## vanadium trifluoride (VF₃) (Pm3̄m), parallel magnetic moments
r2SCAN results
net moment: 0.5 μB/atom

## MoCoSi (F4̄3m)
revTPSS results
remark: doubtful: it includes the strain energy of another functional's geometry
energy of formation: -0.2 eV/atom

## D019 Fe₃Ga, 120° magnetically ordered state
PBEsol results
density of states within about 0.2 eV of the Fermi level: 1.454 states/eV per atom
largest spin moment on one atom: 1.732 μB
energy relative to the parallel start: 212.2 meV per Fe atom
expt.: Fe3Ga (Fm-3m): ordered moment = 1.7 μB (for Fe)

## HfNb4CN4 (R3m)
MACE-MPA-0 (machine-learned potential) results
volume: 11 Å³/atom

## MgZn5Se6 (R3)
r2SCAN results
volume: 23 Å³/atom

## InCoS₂ (R3̄m)
MACE-MPA-0 (machine-learned potential) results
shear modulus (Hill average): 14.27 GPa
Young's modulus (Hill average): 38.72 GPa
elastic constant C11: 79.88 GPa
elastic constant C12: 39.61 GPa
elastic constant C13: 26.61 GPa
elastic constant C33: 65.07 GPa

## NbFe2Co8 (C2/m)
PBEsol results
volume: 11 Å³/atom

## Ag₅BiO₅ (C2/m), (001) in-plane biaxial strain of +1.6%
r2SCAN results
lattice constant a: 11.62 Å
lattice constant b: 4.474 Å
lattice constant c: 7.072 Å
density: 8.462 g/cm³
mean distance to the nearest neighbour: 2.197 Å
shortest distance from O to its first shell of neighbours: 2.108 Å

## C₁₄H₁₆Cl₂N₂O₆ (P1̄)
mTASK results
calculated band gap: 2.1 eV

## In3Al3As4P2 (Cm), at 2 GPa
SCAN results
calculated band gap: 1.4 eV

## Ta5Cu (C2/m)
SOGGA11 results
remark: doubtful: it includes the strain energy of another functional's geometry
energy of formation: 0.2 eV/atom

## CdCr₂VO₆ (R3), under uniaxial strain of +1% in the [112̄0] direction
MACE-MPA-0 (machine-learned potential) results
energy relative to the unstrained cell: 0.642 meV/atom
uniaxial stress, positive in tension: 1.875 GPa

## SnHfBr6 (C2/m)
HSE06+D3 results
remark: doubtful: two programs disagree under rev-vdW-DF2
lattice constant b: 11.93 Å

## Li₂Lu₂Pd₂SnSi (R3m), using the Li₂Lu₂Pd₂SiGe cell parameters
PBEsol results
shear modulus (Hill average): 61.62 GPa
Young's modulus (Hill average): 159.7 GPa
elastic constant C11: 229.4 GPa
elastic constant C12: 89.53 GPa
elastic constant C13: 70.01 GPa

## Li₂TiCl₆ (P3̄1m)
rev-vdW-DF2 results
volume: 21 Å³/atom

## VSn₂Pt₂S₁₀ (P3̄m1)
TASK results
largest spin moment on one atom: 1.666 μB